Calculated properties

Formula	Space group	Case	Method	Remark	Result	expt.
GeSc₂Se₂Te₂	Imm2	-	PBEsol	-	volume 25.9 Å³ per atom	-
L12 YPt3	Pm-3m	-	r2SCAN+SOC	-	bulk modulus 187 GPa	-
ordered Ge₀.₃₁₂₅Si₀.₆₈₇₅	Pm	-1% equibiaxial strain in (001)	MACE-MPA-0 (machine-learned potential)	-	energy relative to the unstrained cell 2.526 meV/atom; mean in-plane stress, positive in tension -1.928 GPa	-
VFeP₂S₆	C2	at 1 gigapascals	rVV10	-	magnetic moment 0.10 μB per atom	-
WGeSi	Cm	-	PET-OMat-S (machine-learned potential)	-	volume 14.5 Å³ per atom	-
YLuO₃	P3m1	-3% equibiaxial strain in (0001)	HSE06@PBE	-	theoretical smallest direct gap 5.971 eV	-
Mo2NbN3	P-6	+1.5% uniaxial strain along [0001], other dimensions held	r²SCAN	-	mean distance to the nearest neighbour 2.040 Å; shortest distance from N to its first shell of neighbours 1.975 Å; longest distance from N to its first shell of neighbours 2.177 Å	-
BaSrZr₂O₆	Fm-3m	at 8 gigapascals	HSE06@PBE	-	theoretical smallest direct gap 5.242 eV	-
GaAl3O6	R-3	-	HSE06@PBE	-	theoretical smallest direct gap 6.341 eV	GaAl3O6 (alloy, R-3c): band gap = 7.88 eV (film, XPS energy-loss onset)
BCT-ZnO	-	-	PBEsol	-	shear modulus (Hill average) 32.37 GPa; Young's modulus (Hill average) 89.81 GPa; elastic constant C11 150.6 GPa; elastic constant C12 105.4 GPa; elastic constant C13 122.6 GPa	ZnO (wurtzite, P63mc): Young's modulus = 124 GPa; ZnO (zincite, P63mc): shear modulus = 44.2 GPa (polycrystal, 298 K, 99% dense, ultrasonic interferometry)
FeNiGe₂O₆	R-3	-	PBE	not the ground state	largest spin moment on one atom 3.680 μB	-
CdSnTe₂	P4mm	-	rev-vdW-DF2	doubtful	lattice constant c 4.066 Å	-
Sn3C2Ge	Imm2	-	r2SCAN+rVV10	-	density of states within about 0.2 eV of the Fermi level 0.072 states/eV per atom	-
NiSb₂F₁₂	I-42d	-	PBE+U	-	formation energy -2.56 eV per atom	-
Ge₂Si	P3m1	[11-20] axis strained uniaxially by -2%	PBEsol	-	energy relative to the unstrained cell 3.950 meV/atom; uniaxial stress, positive in tension -2.854 GPa	-
AuCu3-type ScIn3	Pm-3m	on the lattice of YIn3	PBEsol	-	theoretical band gap 0.00 eV	-